Simulation summary

Task: estimate the DFT (PBEsol) result for Rh4Cu (space group No. 87).
Answer: DOS near E_F (about ±0.4 eV) 1.281 states/eV per atom

Task: estimate the HSE06 hybrid DFT result for Pd3Te2 (space group No. 155).
Answer: DOS near E_F (about ±0.4 eV) 0.280 states/eV per atom

Task: estimate the TM result for ZrSc (space group No. 51) ((1,1) superlattice).
Answer: DOS near E_F (about ±0.4 eV) 1.339 states/eV per atom

Q: What does HISS give for Hf2MoC3 (space group No. 12)?
A: The DOS near E_F (about ±0.4 eV) is 0.155 states/eV per atom.

Q: What does r2SCAN+D3(BJ)-ATM give for Nb4S5Se3 (space group No. 8)?
A: The DOS near E_F (about ±0.4 eV) is 0.639 states/eV per atom.

Task: estimate the r2SCAN meta-GGA result for La3SnO2 (space group No. 69).
Answer: DOS near E_F (about ±0.4 eV) 0.404 states/eV per atom

Q: What does DFT-LDA give for CrAu3 (space group No. 221)?
A: The DOS near E_F (about ±0.4 eV) is 0.555 states/eV per atom, the spin polarization near the Fermi level is 20.76 % and the max. atomic spin moment m_s is 3.643 μ_B.

Task: estimate the PBEsol+SOC result for NdPt2 (space group No. 227).
Answer: DOS near E_F (about ±0.4 eV) 2.370 states/eV per atom, max. atomic spin moment m_s 3.040 μ_B and highest atom-resolved orbital moment m_L in absolute value 2.394 μ_B

Q: What does HSE06 hybrid DFT give for TiGaN2 (space group No. 123)?
A: The DOS near E_F (about ±0.4 eV) is 0.249 states/eV per atom.

Task: estimate the r2SCAN meta-GGA result for Mg2HfZr7Zn2 (space group No. 107) (under uniaxial strain of +1% in the [001] direction).
Answer: DOS near E_F (about ±0.4 eV) 0.807 states/eV per atom, energy relative to the unstrained structure 0.339 meV atom⁻¹ and uniaxial stress (+ tensile, − compressive) 0.370 GPa

Task: estimate the AM05 result for Fe4Co2Al3Si3 (space group No. 44).
Answer: DOS near E_F (about ±0.4 eV) 0.368 states/eV per atom

Q: What does r2SCAN meta-GGA give for Mo (space group Im-3m)?
A: The DOS near E_F (about ±0.4 eV) is 0.613 states/eV per atom, the direction-averaged Drude plasma frequency is 8.665 eV and the ρ × λ (directional average) is 6.248 10⁻¹⁶ Ω m².
When it is measured, the plasma energy is 5.78 eV (from infrared Drude fit, optical). When Mo (Im-3m) is measured, the product of resistivity and mean free path is 7.7 10⁻¹⁶ Ω m² (film, 295 K, by Fuchs' model, Fuchs-Sondheimer fit of resistivity against thickness).

Q: What does HSE06 hybrid DFT give for Zr2NiGa3 (space group R-3m)?
A: The DOS near E_F (about ±0.4 eV) is 0.589 states/eV per atom and the maximum phonon frequency at Γ (simulation cell) is 291.1 cm⁻¹.

Q: What does r2SCAN+D3(BJ)-ATM give for ZrWSn2Se3S5 (space group No. 1)?
A: The DOS near E_F (about ±0.4 eV) is 0.364 states/eV per atom.

Task: estimate the DFT (PBEsol) result for scandium trialuminide (ScAl3) (space group No. 166).
Answer: DOS near E_F (about ±0.4 eV) 0.337 states/eV per atom, Voigt–Reuss–Hill shear modulus 76.02 GPa, aggregate Young's modulus Y (VRH) 179.0 GPa, C11 196.2 GPa, C12 43.28 GPa and C13 39.80 GPa
Experimentally, ScAl3 (L1_2, Pm-3m) has a shear modulus of 68 GPa (298 K) and a Young's modulus of 166 GPa (298 K).

Q: What does HSE06 hybrid DFT give for CuGeSb (space group P213) (remark: doubtful)?
A: The DOS near E_F (about ±0.4 eV) is 0.363 states/eV per atom.

Q: What does HSE06 hybrid DFT give for TaMo2N3 (space group No. 155)?
A: The DOS near E_F (about ±0.4 eV) is 0.417 states/eV per atom, the Voigt–Reuss–Hill shear modulus is 210.5 GPa, the aggregate Young's modulus Y (VRH) is 534.0 GPa, the maximum phonon frequency at Γ (simulation cell) is 568.5 cm⁻¹, the mixing enthalpy with respect to P-6m2 MoN and P-6m2 TaN is -4.461 meV atom⁻¹ and the ν_VRH is 0.268.

Q: What does r2SCAN meta-GGA give for ZrAgZn (space group No. 187)?
A: The DOS near E_F (about ±0.4 eV) is 0.524 states/eV per atom.

Q: What does SCAN+rVV10 give for YRhPb (space group No. 129)?
A: The DOS near E_F (about ±0.4 eV) is 0.626 states/eV per atom.

Q: What does r2SCAN+SOC give for ZrTi4HfN6 (space group No. 156)?
A: The DOS near E_F (about ±0.4 eV) is 0.381 states/eV per atom.

Task: estimate the DFT-LDA result for SrYAl2Ga2 (space group Imm2).
Answer: DOS near E_F (about ±0.4 eV) 0.499 states/eV per atom and mixing enthalpy with respect to F-43m SrYAl4 and F-43m SrYGa4 -13.72 meV atom⁻¹

Q: What does HSE06+D3(BJ) give for TaSnSe4 (space group P2/m)?
A: The DOS near E_F (about ±0.4 eV) is 0.281 states/eV per atom.

Task: estimate the DFT-LDA result for MnZn3O4 (space group P-43m).
Answer: DOS near E_F (about ±0.4 eV) 0.333 states/eV per atom, spin polarization near the Fermi level 96.13 %, max. atomic spin moment m_s 4.210 μ_B and mixing enthalpy with respect to F-43m ZnO and F-43m MnO -6.157 meV atom⁻¹

Task: estimate the DFT (PBEsol) result for Pb2GeSiS8 (space group No. 12).
Answer: DOS near E_F (about ±0.4 eV) 0.390 states/eV per atom

Task: estimate the LDA+SOC result for ScV3B8 (space group No. 191).
Answer: DOS near E_F (about ±0.4 eV) 0.310 states/eV per atom

Q: What does r2SCAN+SOC give for Y3ZnHgIn (space group No. 139)?
A: The DOS near E_F (about ±0.4 eV) is 0.680 states/eV per atom and the mixing enthalpy with respect to P4/mmm Y3Zn2In and P4/mmm Y3Hg2In is 7.792 meV atom⁻¹.

Task: estimate the vdW-DF3-opt2 result for Zr8As3P (space group No. 107).
Answer: DOS near E_F (about ±0.4 eV) 0.612 states/eV per atom

Task: estimate the PBEsol+SOC result for Ca3Fe2CuO6 (space group C2/m).
Answer: DOS near E_F (about ±0.4 eV) 0.431 states/eV per atom, max. atomic spin moment m_s 2.871 μ_B and highest atom-resolved orbital moment m_L in absolute value 0.106 μ_B

Q: What does optB86b-vdW give for K2MnH5 (space group No. 123) (remark: not the ground state)?
A: The DOS near E_F (about ±0.4 eV) is 0.422 states/eV per atom and the max. atomic spin moment m_s is 2.585 μ_B.

Task: estimate the r2SCAN meta-GGA result for Sm2ZnAl (space group No. 65).
Answer: DOS near E_F (about ±0.4 eV) 1.818 states/eV per atom, spin polarization near the Fermi level 68.05 % and max. atomic spin moment m_s 5.374 μ_B

Task: estimate the SCAN result for Hf2Ta3WC6 (space group P-3m1).
Answer: DOS near E_F (about ±0.4 eV) 0.292 states/eV per atom

Task: estimate the r2SCAN+rVV10 result for Zr3Te3SSe2 (space group No. 8).
Answer: DOS near E_F (about ±0.4 eV) 0.201 states/eV per atom, maximum phonon frequency at Γ (simulation cell) 286.8 cm⁻¹ and mixing enthalpy with respect to Cm Zr3S4Se2 and Cm Zr3Te4Se2 10.87 meV atom⁻¹